Computed values

Compound, Space group, Method, Volume per atom [Å^3/atom], expt.
ZnHgTe2, "R3m, No. 160", r2SCAN+rVV10, 31, -
CaZnF4, I41/a, PBEsol, 13, volume 13.00 Å³/atom (diffraction)
TiTaSiGe, "Cm, No. 8", PBE, 16, -
Ru2NiSi6, Immm, PBE, 14, -
CoFe, "Cmmm, No. 65", EAM (force field), 11, CoFe (Pm-3m): volume 11.66 Å³/atom (diffraction)
AlInGa2As4, Pm, MACE-MPA-0 (machine-learned potential), 25, -
Y2PN, P4/mmm, PBE, 19, -
Ba4TeSe3, Pm-3m, PBEsol, 37, -